According to PBEsol, harmonic, SrHg3Bi (I4mm, #107) has a lowest optical phonon at Γ (negative if imaginary) by PBEsol of -16 cm⁻¹, a highest phonon at Γ without the LO shift by PBEsol of 121 cm⁻¹, a lowest phonon among the waves that double the cell (negative if imaginary) by PBEsol of -17 cm⁻¹, a most imaginary phonon (negative, or 0 if there is none) by PBEsol of -17 cm⁻¹ and a top of the phonon spectrum by PBEsol of 133 cm⁻¹.
At the PBEsol, harmonic level, Tl2AgCuS2 (Pccm, #49) (element: Cu) shows a lowest optical phonon at Γ (negative if imaginary) by PBEsol of 34 cm⁻¹, a highest phonon at Γ without the LO shift by PBEsol of 247 cm⁻¹, a lowest phonon among the waves that double the cell (negative if imaginary) by PBEsol of 10 cm⁻¹, a most imaginary phonon (negative, or 0 if there is none) by PBEsol of 0 cm⁻¹, a top of the phonon spectrum by PBEsol of 247 cm⁻¹ and a mean phonon frequency by PBEsol of 102 cm⁻¹.
At the PBEsol, harmonic level, LiBiSb2 (P4/mmm, #123) shows a lowest optical phonon at Γ (negative if imaginary) by PBEsol of 23 cm⁻¹, a highest phonon at Γ without the LO shift by PBEsol of 287 cm⁻¹, a lowest phonon among the waves that double the cell (negative if imaginary) by PBEsol of 10 cm⁻¹, a most imaginary phonon (negative, or 0 if there is none) by PBEsol of 0 cm⁻¹, a top of the phonon spectrum by PBEsol of 287 cm⁻¹ and a mean phonon frequency by PBEsol of 117 cm⁻¹.
According to PBEsol, harmonic, YThS2 (R-3m, #166) has a lowest optical phonon at Γ (negative if imaginary) by PBEsol of 118 cm⁻¹, a highest phonon at Γ without the LO shift by PBEsol of 305 cm⁻¹, a lowest phonon among the waves that double the cell (negative if imaginary) by PBEsol of 67 cm⁻¹, a most imaginary phonon (negative, or 0 if there is none) by PBEsol of 0 cm⁻¹, a top of the phonon spectrum by PBEsol of 311 cm⁻¹ and a mean phonon frequency by PBEsol of 197 cm⁻¹.
According to PBEsol, harmonic, Na2BeVF6 (Fm-3m, #225) has a lowest optical phonon at Γ (negative if imaginary) by PBEsol of -120 cm⁻¹, a highest phonon at Γ without the LO shift by PBEsol of 594 cm⁻¹, a lowest phonon among the waves that double the cell (negative if imaginary) by PBEsol of -120 cm⁻¹, a most imaginary phonon (negative, or 0 if there is none) by PBEsol of -120 cm⁻¹, a top of the phonon spectrum by PBEsol of 622 cm⁻¹ and a frequency of the octahedra's tilt (negative if imaginary) by PBEsol of -120 cm⁻¹.
According to PBEsol, harmonic, HfAu4 (I4/m, #87) (element: Au) has a lowest optical phonon at Γ (negative if imaginary) by PBEsol of 79 cm⁻¹, a highest phonon at Γ without the LO shift by PBEsol of 142 cm⁻¹, a lowest phonon among the waves that double the cell (negative if imaginary) by PBEsol of 44 cm⁻¹, a most imaginary phonon (negative, or 0 if there is none) by PBEsol of 0 cm⁻¹, a top of the phonon spectrum by PBEsol of 158 cm⁻¹ and a mean phonon frequency by PBEsol of 101 cm⁻¹.
According to PBEsol, harmonic, CsHoCdTe3 (Cmcm, #63) (element: Cs) has a lowest optical phonon at Γ (negative if imaginary) by PBEsol of 26 cm⁻¹, a highest phonon at Γ without the LO shift by PBEsol of 167 cm⁻¹, a lowest phonon among the waves that double the cell (negative if imaginary) by PBEsol of 13 cm⁻¹, a most imaginary phonon (negative, or 0 if there is none) by PBEsol of 0 cm⁻¹, a top of the phonon spectrum by PBEsol of 171 cm⁻¹ and a mean phonon frequency by PBEsol of 86 cm⁻¹.
At the PBEsol, harmonic level, ThIr2BeB (I4mm) (element: Ir) shows a lowest optical phonon at Γ (negative if imaginary) by PBEsol of 103 cm⁻¹, a highest phonon at Γ without the LO shift by PBEsol of 537 cm⁻¹, a lowest phonon among the waves that double the cell (negative if imaginary) by PBEsol of 74 cm⁻¹, a most imaginary phonon (negative, or 0 if there is none) by PBEsol of 0 cm⁻¹, a top of the phonon spectrum by PBEsol of 548 cm⁻¹ and a mean phonon frequency by PBEsol of 264 cm⁻¹.
At the PBEsol, harmonic level, TlCuThTe3 (Cmcm, #63) shows a lowest optical phonon at Γ (negative if imaginary) by PBEsol of 16 cm⁻¹, a highest phonon at Γ without the LO shift by PBEsol of 163 cm⁻¹, a lowest phonon among the waves that double the cell (negative if imaginary) by PBEsol of -12 cm⁻¹, a most imaginary phonon (negative, or 0 if there is none) by PBEsol of -12 cm⁻¹ and a top of the phonon spectrum by PBEsol of 175 cm⁻¹.
According to PBEsol, harmonic, Be4Al3B4 (I4/mmm) has a lowest optical phonon at Γ (negative if imaginary) by PBEsol of 172 cm⁻¹, a highest phonon at Γ without the LO shift by PBEsol of 868 cm⁻¹, a lowest phonon among the waves that double the cell (negative if imaginary) by PBEsol of 116 cm⁻¹, a most imaginary phonon (negative, or 0 if there is none) by PBEsol of 0 cm⁻¹, a top of the phonon spectrum by PBEsol of 870 cm⁻¹ and a mean phonon frequency by PBEsol of 463 cm⁻¹.
At the PBEsol, harmonic level, SrRhPb3 (I4mm) (element: Sr) shows a lowest optical phonon at Γ (negative if imaginary) by PBEsol of 42 cm⁻¹, a highest phonon at Γ without the LO shift by PBEsol of 187 cm⁻¹, a lowest phonon among the waves that double the cell (negative if imaginary) by PBEsol of 16 cm⁻¹, a most imaginary phonon (negative, or 0 if there is none) by PBEsol of 0 cm⁻¹, a top of the phonon spectrum by PBEsol of 195 cm⁻¹ and a mean phonon frequency by PBEsol of 89 cm⁻¹.
According to PBEsol, harmonic, Li2LaAg (Cmcm) (element: La) has a lowest optical phonon at Γ (negative if imaginary) by PBEsol of 45 cm⁻¹, a highest phonon at Γ without the LO shift by PBEsol of 348 cm⁻¹, a lowest phonon among the waves that double the cell (negative if imaginary) by PBEsol of 27 cm⁻¹, a most imaginary phonon (negative, or 0 if there is none) by PBEsol of 0 cm⁻¹, a top of the phonon spectrum by PBEsol of 352 cm⁻¹ and a mean phonon frequency by PBEsol of 182 cm⁻¹.
When NbC (Fm-3m) is measured, the zone-centre TO phonon is 17 THz (zone-centre optical mode, TO and LO not distinguished). At the PBEsol, harmonic level, rock-salt NbC (Fm-3m, #225) shows a lowest optical phonon at Γ (negative if imaginary) by PBEsol of 542 cm⁻¹, a highest phonon at Γ without the LO shift by PBEsol of 542 cm⁻¹, a lowest phonon among the waves that double the cell (negative if imaginary) by PBEsol of 115 cm⁻¹, a most imaginary phonon (negative, or 0 if there is none) by PBEsol of 0 cm⁻¹, a top of the phonon spectrum by PBEsol of 658 cm⁻¹ and a mean phonon frequency by PBEsol of 388 cm⁻¹.
According to PBEsol, harmonic, ThPtGe (P63mc, #186) has a lowest optical phonon at Γ (negative if imaginary) by PBEsol of 74 cm⁻¹, a highest phonon at Γ without the LO shift by PBEsol of 217 cm⁻¹, a lowest phonon among the waves that double the cell (negative if imaginary) by PBEsol of 38 cm⁻¹, a most imaginary phonon (negative, or 0 if there is none) by PBEsol of 0 cm⁻¹, a top of the phonon spectrum by PBEsol of 237 cm⁻¹ and a mean phonon frequency by PBEsol of 118 cm⁻¹.
According to PBEsol, harmonic, PdH (P63/mmc, #194) (element: H) has a lowest optical phonon at Γ (negative if imaginary) by PBEsol of -245 cm⁻¹, a highest phonon at Γ without the LO shift by PBEsol of 862 cm⁻¹, a lowest phonon among the waves that double the cell (negative if imaginary) by PBEsol of -161 cm⁻¹ and a top of the phonon spectrum by PBEsol of 862 cm⁻¹.
At the PBEsol, harmonic level, Sr2Y4As3 (P-3m1, #164) (element: Sr) shows a lowest optical phonon at Γ (negative if imaginary) by PBEsol of 32 cm⁻¹, a highest phonon at Γ without the LO shift by PBEsol of 217 cm⁻¹, a lowest phonon among the waves that double the cell (negative if imaginary) by PBEsol of 10 cm⁻¹, a most imaginary phonon (negative, or 0 if there is none) by PBEsol of 0 cm⁻¹, a top of the phonon spectrum by PBEsol of 217 cm⁻¹ and a mean phonon frequency by PBEsol of 133 cm⁻¹.
According to PBEsol, harmonic, Li2CuBSb2 (P-4m2, #115) (element: Sb) has a lowest optical phonon at Γ (negative if imaginary) by PBEsol of 91 cm⁻¹, a highest phonon at Γ without the LO shift by PBEsol of 423 cm⁻¹, a lowest phonon among the waves that double the cell (negative if imaginary) by PBEsol of 52 cm⁻¹, a most imaginary phonon (negative, or 0 if there is none) by PBEsol of 0 cm⁻¹, a top of the phonon spectrum by PBEsol of 434 cm⁻¹ and a mean phonon frequency by PBEsol of 240 cm⁻¹.
Experimentally, LiNiO2 (R-3m) has a highest zone-centre phonon of 545 cm⁻¹ (powder, Raman scattering). At the PBEsol, harmonic level, LiNiO2 (C2/m) shows a lowest optical phonon at Γ (negative if imaginary) by PBEsol of 229 cm⁻¹, a highest phonon at Γ without the LO shift by PBEsol of 560 cm⁻¹, a lowest phonon among the waves that double the cell (negative if imaginary) by PBEsol of 77 cm⁻¹, a most imaginary phonon (negative, or 0 if there is none) by PBEsol of 0 cm⁻¹, a top of the phonon spectrum by PBEsol of 611 cm⁻¹ and a mean phonon frequency by PBEsol of 350 cm⁻¹.
At the PBEsol, harmonic level, Ca2ReH6 (Fm-3m) (element: H) shows a lowest optical phonon at Γ (negative if imaginary) by PBEsol of 162 cm⁻¹, a highest phonon at Γ without the LO shift by PBEsol of 1834 cm⁻¹, a lowest phonon among the waves that double the cell (negative if imaginary) by PBEsol of 73 cm⁻¹, a most imaginary phonon (negative, or 0 if there is none) by PBEsol of 0 cm⁻¹, a top of the phonon spectrum by PBEsol of 1834 cm⁻¹ and a mean phonon frequency by PBEsol of 675 cm⁻¹.
At the PBEsol, harmonic level, IrSnAs (F-43m, #216) (element: Sn) shows a lowest optical phonon at Γ (negative if imaginary) by PBEsol of 138 cm⁻¹, a highest phonon at Γ without the LO shift by PBEsol of 175 cm⁻¹, a lowest phonon among the waves that double the cell (negative if imaginary) by PBEsol of 52 cm⁻¹, a most imaginary phonon (negative, or 0 if there is none) by PBEsol of 0 cm⁻¹, a top of the phonon spectrum by PBEsol of 200 cm⁻¹ and a mean phonon frequency by PBEsol of 130 cm⁻¹.
At the PBEsol, harmonic level, LiSbTeO6 (P312, #149) (element: Li) shows a lowest optical phonon at Γ (negative if imaginary) by PBEsol of 124 cm⁻¹, a highest phonon at Γ without the LO shift by PBEsol of 653 cm⁻¹, a lowest phonon among the waves that double the cell (negative if imaginary) by PBEsol of 29 cm⁻¹, a most imaginary phonon (negative, or 0 if there is none) by PBEsol of 0 cm⁻¹, a top of the phonon spectrum by PBEsol of 699 cm⁻¹ and a mean phonon frequency by PBEsol of 377 cm⁻¹.
According to PBEsol, harmonic, YAu2Si2 (I4/mmm, #139) (element: Au) has a lowest optical phonon at Γ (negative if imaginary) by PBEsol of 55 cm⁻¹, a highest phonon at Γ without the LO shift by PBEsol of 487 cm⁻¹, a lowest phonon among the waves that double the cell (negative if imaginary) by PBEsol of 46 cm⁻¹, a most imaginary phonon (negative, or 0 if there is none) by PBEsol of 0 cm⁻¹, a top of the phonon spectrum by PBEsol of 487 cm⁻¹ and a mean phonon frequency by PBEsol of 172 cm⁻¹.
According to PBEsol, harmonic, Ba2LuSbS2 (I4/mmm, #139) has a lowest optical phonon at Γ (negative if imaginary) by PBEsol of 50 cm⁻¹, a highest phonon at Γ without the LO shift by PBEsol of 186 cm⁻¹, a lowest phonon among the waves that double the cell (negative if imaginary) by PBEsol of 25 cm⁻¹, a most imaginary phonon (negative, or 0 if there is none) by PBEsol of 0 cm⁻¹, a top of the phonon spectrum by PBEsol of 230 cm⁻¹ and a mean phonon frequency by PBEsol of 121 cm⁻¹.
At the PBEsol, harmonic level, Ta2MoH2 (Imm2, #44) (element: H) shows a lowest optical phonon at Γ (negative if imaginary) by PBEsol of 116 cm⁻¹, a highest phonon at Γ without the LO shift by PBEsol of 1548 cm⁻¹, a lowest phonon among the waves that double the cell (negative if imaginary) by PBEsol of 74 cm⁻¹, a most imaginary phonon (negative, or 0 if there is none) by PBEsol of 0 cm⁻¹, a top of the phonon spectrum by PBEsol of 1551 cm⁻¹ and a mean phonon frequency by PBEsol of 616 cm⁻¹.
According to PBEsol, harmonic, Ta3ReTc2 (P-3m1, #164) has a lowest optical phonon at Γ (negative if imaginary) by PBEsol of 150 cm⁻¹, a highest phonon at Γ without the LO shift by PBEsol of 238 cm⁻¹, a lowest phonon among the waves that double the cell (negative if imaginary) by PBEsol of 88 cm⁻¹, a most imaginary phonon (negative, or 0 if there is none) by PBEsol of 0 cm⁻¹, a top of the phonon spectrum by PBEsol of 245 cm⁻¹ and a mean phonon frequency by PBEsol of 174 cm⁻¹.
As measured, Cs2AgInCl6 (Fm-3m) has a highest zone-centre phonon of 298 cm⁻¹ (powder, Raman spectroscopy). At the PBEsol, harmonic level, cubic Cs2AgInCl6 shows a lowest optical phonon at Γ (negative if imaginary) by PBEsol of 36 cm⁻¹, a highest phonon at Γ without the LO shift by PBEsol of 275 cm⁻¹, a lowest phonon among the waves that double the cell (negative if imaginary) by PBEsol of 34 cm⁻¹, a most imaginary phonon (negative, or 0 if there is none) by PBEsol of 0 cm⁻¹, a top of the phonon spectrum by PBEsol of 286 cm⁻¹ and a mean phonon frequency by PBEsol of 108 cm⁻¹.
At the PBEsol, harmonic level, TiMoSn (Cmcm, #63) (element: Sn) shows a lowest optical phonon at Γ (negative if imaginary) by PBEsol of 110 cm⁻¹, a highest phonon at Γ without the LO shift by PBEsol of 292 cm⁻¹, a lowest phonon among the waves that double the cell (negative if imaginary) by PBEsol of 78 cm⁻¹, a most imaginary phonon (negative, or 0 if there is none) by PBEsol of 0 cm⁻¹, a top of the phonon spectrum by PBEsol of 292 cm⁻¹ and a mean phonon frequency by PBEsol of 180 cm⁻¹.
When ErPO4 (I41/amd) is measured, the highest zone-centre phonon is 1058 cm⁻¹ (295 K, micro-Raman). At the PBEsol, harmonic level, ErPO4 (Cmcm, #63) shows a lowest optical phonon at Γ (negative if imaginary) by PBEsol of 55 cm⁻¹, a highest phonon at Γ without the LO shift by PBEsol of 1072 cm⁻¹, a lowest phonon among the waves that double the cell (negative if imaginary) by PBEsol of 41 cm⁻¹, a most imaginary phonon (negative, or 0 if there is none) by PBEsol of 0 cm⁻¹, a top of the phonon spectrum by PBEsol of 1163 cm⁻¹ and a mean phonon frequency by PBEsol of 466 cm⁻¹.
According to PBEsol, harmonic, filled skutterudite LaOs4P12 (Im-3) (element: La) has a lowest optical phonon at Γ (negative if imaginary) by PBEsol of 90 cm⁻¹, a highest phonon at Γ without the LO shift by PBEsol of 441 cm⁻¹, a lowest phonon among the waves that double the cell (negative if imaginary) by PBEsol of 78 cm⁻¹, a most imaginary phonon (negative, or 0 if there is none) by PBEsol of 0 cm⁻¹, a top of the phonon spectrum by PBEsol of 500 cm⁻¹ and a mean phonon frequency by PBEsol of 281 cm⁻¹.
According to PBEsol, harmonic, Heusler Ni2ZrGa (Fm-3m) has a lowest optical phonon at Γ (negative if imaginary) by PBEsol of 90 cm⁻¹, a highest phonon at Γ without the LO shift by PBEsol of 225 cm⁻¹, a lowest phonon among the waves that double the cell (negative if imaginary) by PBEsol of 55 cm⁻¹, a most imaginary phonon (negative, or 0 if there is none) by PBEsol of 0 cm⁻¹, a top of the phonon spectrum by PBEsol of 232 cm⁻¹ and a mean phonon frequency by PBEsol of 149 cm⁻¹.
According to PBEsol, harmonic, Al3VO7 (R3m, #160) has a lowest optical phonon at Γ (negative if imaginary) by PBEsol of 25 cm⁻¹, a highest phonon at Γ without the LO shift by PBEsol of 1041 cm⁻¹, a lowest phonon among the waves that double the cell (negative if imaginary) by PBEsol of 61 cm⁻¹, a most imaginary phonon (negative, or 0 if there is none) by PBEsol of 0 cm⁻¹, a top of the phonon spectrum by PBEsol of 1085 cm⁻¹ and a mean phonon frequency by PBEsol of 452 cm⁻¹.
At the PBEsol, harmonic level, CsLaCdTe3 (Cmcm, #63) (element: Cs) shows a lowest optical phonon at Γ (negative if imaginary) by PBEsol of 19 cm⁻¹, a highest phonon at Γ without the LO shift by PBEsol of 160 cm⁻¹, a lowest phonon among the waves that double the cell (negative if imaginary) by PBEsol of 6 cm⁻¹, a most imaginary phonon (negative, or 0 if there is none) by PBEsol of 0 cm⁻¹, a top of the phonon spectrum by PBEsol of 165 cm⁻¹ and a mean phonon frequency by PBEsol of 85 cm⁻¹.